Computed values

AlLa [Pm3̄m, #221] | hybrid DFT (HSE06) | theoretical E_gap 0.00 eV; vs experimental value: AlLa (Cmcm): band gap 0 eV (a metal, no gap)
GaAl₂P₃ [P3m1, #156], uniaxial strain ε = +1% along [0001] | GW (G0W0 from PBE) | theoretical E_gap 2.14 eV